DFT (r2SCAN) predicts that ordered MnSb$_{0.75}$As$_{0.25}$ (P-6m2, hexagonal) has a volume of 20.7 Å³/atom. DFT (r2SCAN) predicts that CrMoO$_{4}$ (Pnc2, orthorhombic) has a volume of 10.4 Å³/atom. r2SCAN+rVV10 predicts that beta-NaFeO2-type lithium thiogallate has a volume of 19.8 Å³/atom. When it is measured, the volume is 19.90 Å³/atom (diffraction). DFT (r2SCAN) predicts that Ba2YbReO6 (Fm-3m) has a volume of 14.5 Å³/atom.